With DFT-LDA, we obtain for rhombohedral GaScAl2O6 [#146] (under biaxial strain of -2.25% in the (0001) plane) a calculated energy band gap of 4.96 eV. Calculations on B4 MgO (under biaxial strain of +2.25% in the (0001) plane) with GGA-PBE yield a strain-induced change in total energy of 4.648 meV/atom and an avg. in-plane stress (+ = tension) of 1.499 GPa. With r²SCAN, we obtain for orthorhombic W2MoS9 [#65] a ρ_calc of 3.767 g cm⁻³, an average nearest-neighbor distance ⟨dNN⟩ of 2.332 Å, a lattice constant a of 9.067 Å, a lattice constant b of 15.70 Å, a c of 4.659 Å and a S-site bond length averaged over the 2 nearest neighbours of 2.338 Å. With SevenNet-l3i5+D3(BJ) (machine-learned potential), we obtain for orthorhombic BaTiO3 an enthalpy of formation of -3.18 eV per atom. In experiments on BaTiO3 (P4mm), the formation enthalpy is -1659.8 kJ/mol (298 K). Calculations on monoclinic Sn2SiS4 [#14] (+3% [010] uniaxial strain) with rev-vdW-DF2 yield a V/N of 24.5 Å3/atom. Calculations on chalcopyrite CdSnAs2 with SevenNet-l3i5 (machine-learned potential) yield a Voigt–Reuss–Hill shear modulus of 16.24 GPa, an E_VRH of 43.78 GPa, an elastic stiffness coefficient c11 of 64.73 GPa, an elastic stiffness coefficient c12 of 40.71 GPa, an elastic stiffness coefficient c13 of 39.55 GPa and an elastic stiffness coefficient c33 of 62.53 GPa. Experimentally, it has a Young's modulus of 75 GPa. Calculations on trigonal ordered W0.5Mo0.5N [#156] with vdW-DF-cx yield a density of states within about 0.4 eV of the Fermi energy of 0.462 states/eV per atom. With DFT-LDA, we obtain for AlGaO3 [R3c] an average electron effective mass of 0.35 m_e. Calculations on CuCo [P-6m2] with GGA-PBE yield an enthalpy of formation of 0.15 eV per atom. With GW (G0W0@PBEsol), we obtain for InAgSi2O6 [I-42m] a calculated direct band gap of 2.557 eV. With DFT-LDA, we obtain for tetragonal RbCuAlN2 [#115] a total magnetic moment per atom of 0.16 μB/atom. With GGA-PBE, we obtain for orthorhombic ordered Zr0.5Ti0.5Si2 [#59] (under biaxial strain of +1% in the (010) plane) a density of states within about 0.4 eV of the Fermi energy of 0.280 states/eV per atom, a strain-induced change in total energy of 2.343 meV/atom and an avg. in-plane stress (+ = tension) of 2.329 GPa. With rVV10, we obtain for trigonal In2Al4N3Sb3 [#156] (using the Ga2Al4N3Sb3 cell parameters) a density of states within about 0.4 eV of the Fermi energy of 0.281 states/eV per atom. Calculations on hexagonal BaS [#194] (NiAs-type starting geometry) with GGA-PBEsol yield a ρ_calc of 4.390 g cm⁻³, an average nearest-neighbor distance ⟨dNN⟩ of 3.180 Å, a lattice constant a of 4.383 Å, a c of 7.703 Å and a smallest separation between any barium atom and another atom of 3.180 Å. As measured, BaS (halite type, Fm-3m) has a density of 4.38 g/cm³. With GGA-PBEsol, we obtain for rock-salt CsI (remark: without LO-TO splitting) a highest Γ-point phonon frequency of 62 cm^-1. In the lab, CsI (Pm-3m) shows a highest zone-centre phonon of 63.7 cm⁻¹ (give or take 1.7). Calculations on rhombohedral La2Ag4CdGa [#166] with r²SCAN+rVV10 yield a density of states within about 0.2 eV of the Fermi energy of 0.500 states/eV per atom.